HISS+SOC predicts that the lead(II) selenate (001) surface in P2$_{1}$/c (10.5 Å film) has a theoretical minimum direct band gap of 5.449 eV. Experimentally, bulk PbSeO4 (P21/c) has a band gap of 4.3 eV (powder, diffuse reflectance).
HSE03+SOC predicts that the (100) surface of Ca3Ag2F8 in P2/m (13.3 Å film) has a theoretical energy gap of 3.41 eV.
r²SCAN+D3(BJ) gives the InTeS$_{2}$ (11$\bar{2}$0) surface in R$\bar{3}$m (13.2 Å film) a work function of 4.73 eV.
HSE06 predicts that the (110) surface of Ti-Rh-Ga compound TiRh$_{5}$Ga$_{4}$ in P4/mmm (6.2 Å film) (remark: doubtful: it includes the strain energy of another functional's geometry) has a specific surface energy of 1.67 J/m2.
r²SCAN+D3(BJ) gives a neutral Sc vacancy (4-fold site) in Sc4S3 in Cmmm (28-atom cell, Sc-rich) a defect formation enthalpy ΔH$_{f}$ of 1.96 eV.
LAK gives the Ta-Nb-Mo-Rh compound TaNbMoRh in F$\bar{4}$3m a density of states within about 0.4 eV of the Fermi energy of 0.826 states/eV per atom.
r2SCAN gives zirconium replacing hafnium in Sc-Hf-Cu compound Sc$_{5}$HfCu$_{4}$ in P4/mmm (1 in 4) a density of states within about 0.4 eV of the Fermi energy of 0.845 states/eV per atom.
PBEsol predicts that the (001) surface of Ru$_{2}$ZnO$_{6}$ (ruthenium zinc oxide) in P4$_{2}$/mnm (9.1 Å film) has a work function of 5.51 eV.
N12 predicts that Nb4Rh in R-3m has a density of states within about 0.4 eV of the Fermi energy of 0.973 states/eV per atom.
r²SCAN+rVV10 gives iridium replacing rhodium (5-fold site) in HfRh$_{6}$Si$_{4}$ (hafnium rhodium silicide) in P$\bar{6}$m2 (1 in 18) an energy of substitution of 0.26 eV.
r²SCAN+D3(BJ)-ATM predicts that cesium hexabromotungstate(IV) in Fm$\bar{3}$m has a mean atomic volume of 33.5 Å³ per atom. In the lab, it shows a volume of 34.34 Å³/atom (diffraction).
rSCAN predicts that TiCrP (titanium chromium phosphide) in P$\bar{6}$2m (remark: doubtful: it includes the strain energy of another functional's geometry) has an E$_{f}$ of -0.96 eV per atom.
HSE06 predicts that copper replacing ruthenium in Nb-Ru-Au compound Nb$_{6}$RuAu in Pm$\bar{3}$ (1 in 4) has a density of states within about 0.4 eV of the Fermi energy of 0.690 states/eV per atom.
r2SCAN gives a (11-20) film of AuBi2As (about 10 Å thick (on the ordered crystal's own axes), with Cu for the outermost Au) a theoretical energy gap of 0.00 eV.
PET-OMat-S (machine-learned potential) predicts that indium replacing selenium (site 2 of 2) in gallium monoselenide in P$\bar{6}$m2 (1 in 16) (remark: doubtful: it includes the strain energy of another functional's geometry) has an energy of substitution of 2.95 eV.
DSH predicts that a neutral aluminum antisite on the gallium site (site 2 of 3) in Ga$_{6}$AlAs$_{7}$ (gallium aluminum arsenide) in C2 (56-atom cell) has a theoretical largest spacing between adjacent energy levels near the Fermi level of 1.883 eV and a theoretical ε(lowest unoccupied) − ε(highest occupied) of 1.883 eV.
HSEsol predicts that InGaAl3Sb5 in Imm2 has a theoretical energy gap of 1.23 eV.
LDA gives Bi$_{3}$SbO$_{7}$ in P$\bar{1}$ a theoretical largest spacing between adjacent energy levels near the Fermi level of 2.433 eV and a theoretical ε(lowest unoccupied) − ε(highest occupied) of 2.433 eV. When it is measured, the band gap is 2.71 eV (powder, UV-vis diffuse reflectance).
PBEsol gives the (101) surface of AgSn in I4/m (8.9 Å film) a work function of 4.29 eV.
HSE06 gives the (100) surface of PdZrAs$_{2}$ (palladium zirconium arsenide) in P4/nmm (9.7 Å film) (remark: doubtful: it includes the strain energy of another functional's geometry) a specific surface energy of 1.32 J/m2.
SOGGA11 gives a neutral platinum vacancy defect (site 1 of 5) in Pt-Ag compound Pt$_{5}$Ag$_{7}$ in Pm (36-atom cell) a density of states within about 0.4 eV of the Fermi energy of 0.484 states/eV per atom.
PBEsol gives scandium replacing niobium (site 3 of 3) in pentaniobium trisilicide in I4/mcm (5% Sc) a density of states within about 0.4 eV of the Fermi energy of 0.391 states/eV per atom.
r2SCAN gives chlorine replacing fluorine in LiWF$_{6}$ (lithium tungsten fluoride) in Fm$\bar{3}$m (1 in 24) a density of states within about 0.4 eV of the Fermi energy of 0.954 states/eV per atom.
HSE12s predicts that the (100) surface of HfMoGe (hafnium molybdenum germanide) in Pnma (10.4 Å film) has a work function of 3.14 eV.
SevenNet-l3i5 (machine-learned potential) gives Zr5Fe4Rh in P4/mmm a mean atomic volume of 16.4 Å³ per atom.
HSE06 gives a thin (100)-oriented layer of Ca-Ir-In compound Ca$_{2}$Ir$_{2}$In (about 10 Å thick (on the ordered crystal's own axes), with Ba for the outermost Ca) a theoretical energy gap of 0.00 eV.
r²SCAN+SOC predicts that the (100) surface of ZrIrSi (zirconium iridium silicide) in Pnma (9.8 Å film) has a theoretical energy gap of 0.00 eV. In experiments on bulk ZrIrSi (Pnma), the band gap is 0 eV (a metal, no gap).
r2SCAN predicts that the Ir-Co-Ni-Al compound IrCo$_{2}$Ni$_{2}$Al$_{5}$ in P4mm has an E$_{f}$ of -0.70 eV per atom.
r2SCAN gives CsMgKTe$_{2}$ (cesium magnesium potassium telluride) in C2/m an E$_{f}$ of -1.19 eV per atom.
PBEsol gives W$_{2}$Fe$_{3}$P (tungsten iron phosphide) in P6$_{3}$/mmc a density of states within about 0.4 eV of the Fermi energy of 1.218 states/eV per atom, a spin polarization near E$_{F}$ of -25.61 % and a maximum spin magnetic moment on a single atom of 0.720 Bohr magnetons.
MACE-MPA-0 (machine-learned potential) gives Sr2AlO4 in I4/mmm a lowest q = 0 optical phonon frequency ν$_{opt}$ (minus sign if imaginary) of 113.7 1/cm.
r2SCAN predicts that an ultrathin sheet of MoReS$_{3}$Te in Pm (3 layers) (remark: doubtful) has a work function of 3.87 eV.